Computed values

According to PET-OMAD-S+D3(BJ) (machine-learned potential), BiSb3Se6 (space group Pm) (remark: without LO-TO splitting) has a highest-frequency Γ mode without LO–TO splitting of 201 cm^-1.
According to PET-MAD-S 1.6 (machine-learned potential), Nb3Cu (space group Cmmm) (remark: without LO-TO splitting) has a highest-frequency Γ mode without LO–TO splitting of 220 cm^-1.
According to LDA, rock-salt tantalum carbide (space group Fm-3m) (remark: without LO-TO splitting) has a highest-frequency Γ mode without LO–TO splitting of 572 cm^-1.
According to PET-OMat-S (machine-learned potential), NiZnTe (space group F-43m) (remark: without LO-TO splitting) has a highest-frequency Γ mode without LO–TO splitting of 157 cm^-1.
According to PBEsol, HfO2 (space group Pca21) (remark: without LO-TO splitting) has a highest-frequency Γ mode without LO–TO splitting of 726 cm^-1. In experiments on HfO2 (monoclinic, P21/c), the highest zone-centre phonon is 774 cm⁻¹ (highest Raman-active mode, Raman spectroscopy).
At the MACE-MPA-0 (machine-learned potential) level, Zr2CoNi (space group P21/m) (+1% biaxial strain in the (001) plane) (remark: without LO-TO splitting) shows a highest-frequency Γ mode without LO–TO splitting of 186 cm^-1.
According to PBEsol, BaSr3Pd (space group Pm-3m) (remark: without LO-TO splitting) has a highest-frequency Γ mode without LO–TO splitting of 133 cm^-1.
At the PBEsol level, Zr4C2SSe (space group P-6m2) (remark: without LO-TO splitting) shows a highest-frequency Γ mode without LO–TO splitting of 576 cm^-1.
According to PET-OMAD-S (machine-learned potential), Hf5AlC2 (space group P-6m2) (remark: without LO-TO splitting) has a highest-frequency Γ mode without LO–TO splitting of 578 cm^-1.
According to PET-MAD-S 1.6 (machine-learned potential), LiScRhSb (space group F-43m) (remark: without LO-TO splitting) has a highest-frequency Γ mode without LO–TO splitting of 350 cm^-1.
According to PBEsol, WCo (space group Pmma) (remark: without LO-TO splitting) has a highest-frequency Γ mode without LO–TO splitting of 269 cm^-1.
At the r2SCAN level, kesterite CZTSe (space group I-4) (-1% (001) biaxial strain) (remark: without LO-TO splitting) shows a highest-frequency Γ mode without LO–TO splitting of 229 cm^-1. As measured, unstrained Cu2ZnSnSe4 (I-4) has a highest zone-centre phonon of 236 cm⁻¹ (powder, Raman).
According to r2SCAN, NaOsF6 (space group R-3m) (remark: without LO-TO splitting) has a highest-frequency Γ mode without LO–TO splitting of 689 cm^-1.
At the PBEsol level, LaRuRhP2 (space group I-4m2) (remark: without LO-TO splitting) shows a highest-frequency Γ mode without LO–TO splitting of 391 cm^-1.
At the MEAM (force field) level, fluorite-type platinum dialuminide (space group Fm-3m) (remark: without LO-TO splitting) shows a highest-frequency Γ mode without LO–TO splitting of 400 cm^-1.
According to PBEsol, Ni3In2Se2 (space group R-3m) (remark: without LO-TO splitting) has a highest-frequency Γ mode without LO–TO splitting of 338 cm^-1.
According to r2SCAN, YMnF6 (space group Fm-3m) (remark: doubtful: the run may have ended in a false, metastable or unconverged electronic or spin state; without LO-TO splitting) has a highest-frequency Γ mode without LO–TO splitting of 593 cm^-1.
According to PBEsol, In4N2PAs (space group Pmm2) (remark: without LO-TO splitting) has a highest-frequency Γ mode without LO–TO splitting of 471 cm^-1.
At the r2SCAN level, ZnHgTi2O6 (space group R3) (remark: without LO-TO splitting) shows a highest-frequency Γ mode without LO–TO splitting of 693 cm^-1.
At the HSE06 level, Si2CGe (space group Fmm2) (-0.8% uniaxial strain along [001]) (remark: without LO-TO splitting) shows a highest-frequency Γ mode without LO–TO splitting of 719 cm^-1.
At the WC level, AuF3 (gold(III) fluoride) (space group P6_322) (remark: without LO-TO splitting) shows a highest-frequency Γ mode without LO–TO splitting of 488 cm^-1.
At the PET-OMAD-S (machine-learned potential) level, B2NP (space group P-4m2) (remark: without LO-TO splitting) shows a highest-frequency Γ mode without LO–TO splitting of 947 cm^-1.
According to PBEsol, VB3 (space group C2/m) (remark: without LO-TO splitting) has a highest-frequency Γ mode without LO–TO splitting of 909 cm^-1.
According to MACE-MPA-0 (machine-learned potential), Mg5ZnS3Se3 (space group R3) (remark: without LO-TO splitting) has a highest-frequency Γ mode without LO–TO splitting of 310 cm^-1.